Calculations on ordered Ga₀.₅Al₀.₅N [P4/nmm, #129] with hybrid DFT (HSE06) yield a calculated band gap of 3.39 eV. With evGW@r2SCAN, we obtain for Na₄BaBi₂ [R3̄m, #166] a calculated band gap of 0.96 eV. With DSH, we obtain for ordered In₀.₅Al₀.₅P₀.₅As₀.₅ [R3m, #160] (-0.5% isotropic strain within the (0001) plane) a calculated band gap of 2.16 eV. Calculations on InTiGa2 [P4/mmm] with DFT (PBEsol) yield a calculated band gap of 0.00 eV. In experiments on CoAs (Pnma), the band gap is 0 eV (metallic, no gap). With DFT (LDA), we obtain for cobalt monoarsenide (CoAs) [Pnma, #62] a calculated band gap of 0.00 eV. With HSEsol, we obtain for ZnGa3Si4 [Imm2] a calculated band gap of 0.00 eV. Calculations on LaYRu₂Co₂B₄ [C222, #21] with DFT (r2SCAN) yield a calculated band gap of 0.00 eV. Measurements on unstrained SnTe (Fm-3m) find a band gap of 0.18 eV. Calculations on beta-tin monotelluride (+1% axial strain in the [110] direction) with HISS+SOC yield a calculated band gap of 0.00 eV. With HSE06+D3(BJ), we obtain for ReMoS₃Te [P3m1, #156] (at p = 6 GPa) a calculated band gap of 0.00 eV. With DFT (r2SCAN), we obtain for PbGe3O8 [Cmmm] (on the lattice of SnGe3O8) a calculated band gap of 1.47 eV. With hybrid DFT (HSE06), we obtain for ZrMoC [P31m, #157] a calculated band gap of 0.00 eV. With DFT (r2SCAN), we obtain for ordered BaSe₀.₅Te₀.₅ [R3̄m, #166] a calculated band gap of 2.05 eV.